DFT results

Crystal & Space group & Case & Method & Remark & Result & experiment \\
\hline
Mg$_3$Pd$_2$CuGa$_3$ & P$\bar{6}$2m, no. 189 & - & DFT (r2SCAN) & - & e-ph resistivity at 300 K (I ∥ ab) 16.15 μΩ cm; phonon resistivity ρ$_{ph}$ parallel to c at T = 300 K 17.01 μΩ cm; electron-phonon coupling parameter 0.499; mean free path of electrons at 300 K 8.765 nm & - \\
NbRuMo$_2$ & P4/mmm, no. 123 & - & DFT-PBEsol & - & average DOS within approximately ±0.2 eV of the Fermi level 1.032 states/eV per atom; average Fermi velocity 3.831 10⁵ m/s; Hill shear modulus 94.15 GPa; Hill Young's modulus E$_H$ 252.4 GPa; stiffness matrix element C11 383.7 GPa; stiffness matrix element C12 195.9 GPa & - \\
Al$_4$SiC$_4$ & P6$_3$mc, no. 186 & +1.5% biaxial strain in the (0001) plane, other dimensions held & DFT (LDA) & - & calculated bandgap energy 1.13 eV & unstrained Al4SiC4 (hexagonal, P63mc): band gap 2.4 eV (single crystal, UV-Vis-NIR transmittance) \\
LiYSTe & P3m1, no. 156 & - & hybrid DFT (HSE06) & - & calculated bandgap energy 2.55 eV & - \\
Cd3Hg2S4Te & Imm2 & at 4 GPa & hybrid DFT (HSE06) & - & calculated bandgap energy 0.86 eV & - \\
FeTaO$_4$ (iron orthotantalate) & F222, no. 22 & - & r2SCAN+rVV10 & - & V/N 12.2 Å³/atom & - \\
Cs2HgGeSe4 & I-42m & -1.2% uniaxial strain along [110] & r2SCAN+rVV10+SOC & - & V/N 31.7 Å³/atom & - \\
Be3Zn5S8 & P3m1 & - & DFT-PBEsol & doubtful & average κ$_L$ at 300 K 18.79 W/(m K); lattice thermal conductivity in the c direction at 300 K 15.03 W/(m K) & - \\
BaMgAg$_2$Si & I$\bar{4}$m2, no. 119 & - & AM05 & - & V/N 23.1 Å³/atom & - \\
HfZrRh$_2$As$_2$ & P$\bar{4}$m2, no. 115 & - & BEEF-vdW & - & V/N 19.0 Å³/atom & - \\
Zn$_3$S$_2$Te & I$\bar{4}$m2, no. 119 & +1.2% biaxial strain in the (001) plane & DFT (LDA) & - & V/N 21.2 Å³/atom & - \\
HfThF$_8$ & I$\bar{4}$m2, no. 119 & - & DFT-PBEsol & doubtful & m$_h$* (harmonic average over directions) 3.082 m_0 & - \\